DFT results

Q: What does rVV10 give for trigonal Se in P3_121?
A: The volume is 26.8 Å³ per atom.
In experiments on it, the volume is 27.10 Å³/atom (diffraction).

Q: What does GGA-PBE give for tetragonal MoO2?
A: The volume is 11.6 Å³ per atom.
In the lab, MoO2 (P42/mnm) shows a volume of 11.02 Å³/atom (diffraction).

Q: What does PBE+D3 give for rocksalt SrS in Fm-3m (remark: doubtful)?
A: The volume is 27.7 Å³ per atom.
Experiment gives SrS (Fm-3m) a volume of 27.26 Å³/atom (diffraction).

Task: estimate the PET-OMat-S (machine-learned potential) result for Hf3Nb2C2N3 in Imm2.
Answer: volume 11.7 Å³ per atom

Q: What does GGA-PBE give for HfTiC2 in Pmmn?
A: The volume is 11.4 Å³ per atom.

Q: What does GGA-PBE give for VNbC2 in C2/m?
A: The volume is 10.3 Å³ per atom.

Task: estimate the PET-OMat-S (machine-learned potential) result for Fe6As2P in P-6.
Answer: volume 12.0 Å³ per atom

Task: estimate the PET-OMat-S+D3(BJ) (machine-learned potential) result for GeHf3Sn2N8 in Pm.
Answer: volume 15.4 Å³ per atom

Q: What does PBEsol+U give for MnNiTi2O6 in R3 (remark: not the ground state)?
A: The volume is 10.5 Å³ per atom.

Task: estimate the GGA-PBEsol result for FeTeS in Pmn2_1.
Answer: volume 16.7 Å³ per atom

Q: What does GGA-PBEsol give for MgPb in Pmma?
A: The volume is 25.1 Å³ per atom.

Task: estimate the GGA-PBEsol result for BAlNP in Pmc2_1.
Answer: volume 11.5 Å³ per atom

Task: estimate the GGA-PBE result for Pt10AuAlAs2 in Pmmm.
Answer: volume 16.4 Å³ per atom

Task: estimate the GGA-PBEsol result for RuPt3 in Pm-3m.
Answer: volume 14.6 Å³ per atom

Q: What does DFT-LDA give for willemite-II Si3N4?
A: The volume is 9.4 Å³ per atom.
As measured, Si3N4 (P63/m) has a volume of 10.39 Å³/atom (200 K, diffraction).

Task: estimate the DFT-LDA result for CdTe.
Answer: volume 33.1 Å³ per atom
In the lab, it shows a volume of 34.01 Å³/atom (diffraction).

Task: estimate the GGA-PBEsol result for BaPtZnGa in R3m.
Answer: volume 23.8 Å³ per atom

Q: What does PW91 give for Sc3AlO6 in R3?
A: The volume is 11.0 Å³ per atom.

Q: What does PET-OMAD-S+D3(BJ) (machine-learned potential) give for Al2Ga6Te3Se3S2 in Pm?
A: The volume is 24.2 Å³ per atom.

Task: estimate the r²SCAN result for hcp Lu.
Answer: volume 29.2 Å³ per atom
In experiments on it, the volume is 29.50 Å³/atom (diffraction).

Task: estimate the DFT-LDA result for Ge2SSe in Pmc2_1.
Answer: volume 20.1 Å³ per atom

Task: estimate the PET-OMat-S (machine-learned potential) result for YSc in P-6m2.
Answer: volume 28.7 Å³ per atom

Task: estimate the DFT-LDA result for Y2Sc2InN5 in C2/m.
Answer: volume 12.4 Å³ per atom

Q: What does rev-vdW-DF2 give for Ge4Si in C2/m?
A: The volume is 23.3 Å³ per atom.